First-principles data

Crystal; Space group; System; Functional; Remark; Result; measured
TiNbTaN3; P-62m; -; PBEsol; -; "crystallographic density Dx 9.270 g/cm^3; average nearest-neighbor distance 2.063 Å; lattice parameter along the a axis 5.145 Å; lattice parameter c 5.684 Å"; -
ordered HgS0.5Se0.5; P-4m2; -0.5% uniaxial strain along [001]; PBEsol; -; "energy relative to the unstrained structure 0.053 meV atom⁻¹; uniaxial stress (+ tensile, − compressive) -0.104 GPa"; -
VInTe4; P2/m; +1.5% biaxial strain in the (001) plane; PBE+D3(BJ); -; "lattice parameter along the a axis 6.117 Å; unit-cell edge length b 3.712 Å; lattice parameter c 7.343 Å; crystallographic density Dx 6.774 g/cm^3; average nearest-neighbor distance 2.726 Å; shortest Te–neighbor distance in the first coordination shell 2.658 Å"; -
YLaMgO4; I4mm; at 6 GPa; GW (G0W0 from PBE); -; computed VBM–CBM gap 4.19 eV; -
W2NbTa2C5; C2/m; +1.5% uniaxial strain along [001]; PBEsol; -; "density of electronic states g(E) within roughly 0.2 eV on either side of the Fermi level 0.396 states/eV per atom; energy relative to the unstrained structure 2.927 meV atom⁻¹; uniaxial stress (+ tensile, − compressive) 6.198 GPa"; -
Hf2TiNb2N5; Immm; -; MACE-MPA-0 (machine-learned potential); -; K0 256 GPa; -
dithallium selenide; -; 2D form; GLLB-SC; -; computed direct band gap 2.811 eV; -
CaTi4S8; R-3m; +2% uniaxial strain along [11-20]; PET-OMat-S (machine-learned potential); -; "energy relative to the unstrained structure 2.732 meV atom⁻¹; uniaxial stress (+ tensile, − compressive) 1.983 GPa"; -
manganese bismuthide; P6_3/mmc; spins alternating (10-10) planes; PBE; -; "crystallographic density Dx 9.691 g/cm^3; average nearest-neighbor distance 2.842 Å"; MnBi (hexagonal, P63/mmc): density 8.8 g/cm³
MnCrAl2; Fm-3m; on the lattice of MnCrGa2; LDA; without LO-TO splitting; maximum zone-center phonon frequency (no LO-TO splitting) 356 cm⁻¹; -
niobium(IV) carbide; P6_3/mmc; -; PBE; -; density of electronic states g(E) within roughly 0.2 eV on either side of the Fermi level 0.480 states/eV per atom; -
ordered Hf0.5Zr0.5SiO4; I-4m2; -; LDA; -; lowest zone-centre optic mode frequency (negative when imaginary) 127.8 cm⁻¹; -
tungsten(IV) telluride; -; 2D form; PW91; -; ionization potential (IP) 4.76 eV; -
Nb2TaHfN4; P2/m; at 10 GPa; PET-OMat-S (machine-learned potential); -; atomic volume 10.8 Å3/atom; -
VSnSe4; -; sheet, -0.75% biaxial strain in its plane; PBE; -; computed VBM–CBM gap 0.00 eV; -
PdNi6Al; P4/mmm; -0.8% biaxial strain in the (001) plane; EAM (force field); -; atomic volume 12.0 Å3/atom; -
ScGaSb2; P3m1; -; rSCAN; -; hole effective mass (harmonic mean over directions) 0.185 m_0; -
Al2ScBN4; P3m1; -; r2SCAN; -; ΔHf -1.22 eV/atom; -
ordered Ba0.5Sr0.5RuO3; Imm2; +2% biaxial strain in the (001) plane, other dimensions held; SevenNet-l3i5 (machine-learned potential); -; "energy relative to the unstrained structure 11.75 meV atom⁻¹; direction-averaged in-plane stress σip (positive for tension) 6.974 GPa"; -
Al2TiLa3O9; Cmmm; -; MACE-MPA-0 (machine-learned potential); -; "Voigt–Reuss–Hill shear modulus 106.4 GPa; Hill-averaged Young's modulus 270.3 GPa; Poisson's ratio (Voigt–Reuss–Hill average) 0.271; polycrystalline longitudinal sound velocity 7.285 km s⁻¹; polycrystalline transverse sound velocity 4.086 km s⁻¹; ΘD (elastic) 599.6 K"; -
CdSnAs2; R-3m; -; PBEsol; -; "density of electronic states g(E) within roughly 0.2 eV on either side of the Fermi level 0.552 states/eV per atom; mean carrier speed at the Fermi energy 7.907 10⁵ m/s; Voigt–Reuss–Hill shear modulus 27.82 GPa; Hill-averaged Young's modulus 74.10 GPa; energy relative to the I-42d phase 80.50 meV atom⁻¹; Poisson's ratio (Voigt–Reuss–Hill average) 0.332"; CdSnAs2 (I-42d): Young's modulus 75 GPa
TaNbAs2; Imm2; +1% biaxial strain in the (001) plane; r2SCAN; -; "lattice parameter along the a axis 3.476 Å; unit-cell edge length b 3.490 Å; lattice parameter c 11.65 Å; crystallographic density Dx 9.952 g/cm^3; average nearest-neighbor distance 2.623 Å; shortest Nb–neighbor distance in the first coordination shell 2.624 Å"; -
GaBPSb; P3m1; -; PBEsol; doubtful; electron band mass 0.33 m_0; -
ordered AlP0.75As0.25; Pm; -; PBEsol; -; atomic volume 21.0 Å3/atom; -
ordered Mg0.4Cd0.4Hg0.2S; R3m; -; PBEsol; -; hole effective mass (harmonic mean over directions) 0.344 m_0; -
NbRuSr2O6; P4/mmm; -; SevenNet-l3i5 (machine-learned potential); -; "Voigt–Reuss–Hill shear modulus 67.11 GPa; Hill-averaged Young's modulus 177.3 GPa; elastic tensor component C11 300.6 GPa; elastic tensor component C12 106.2 GPa; elastic tensor component C13 100.8 GPa; elastic tensor component C33 272.6 GPa"; -
TaLa2KO6; P2_1/c; -; MACE-MPA-0 (machine-learned potential); "doubtful; without LO-TO splitting"; maximum zone-center phonon frequency (no LO-TO splitting) 725 cm⁻¹; -
TiHf2Se4Te2; P3m1; +0.8% biaxial strain in the (0001) plane; LDA; doubtful; density of electronic states g(E) within roughly 0.2 eV on either side of the Fermi level 0.217 states/eV per atom; -
HfSi3O8; C2/m; -; PBE; doubtful: it includes the strain energy of another functional's geometry; ΔHf -2.75 eV/atom; -
Hf2CaPbO6; P4/mmm; at 3 GPa; LAK; doubtful; hole effective mass (harmonic mean over directions) 0.572 m_0; -
zinc aluminum selenide; Fd-3m; -; PET-OMAD-S (machine-learned potential); -; atomic volume 21.0 Å3/atom; ZnAl2Se4 (I-4): volume 23.58 Å³/atom (diffraction)
W2NbHfSi4; Pmm2; -; PET-OMat-S (machine-learned potential); -; K0 171 GPa; -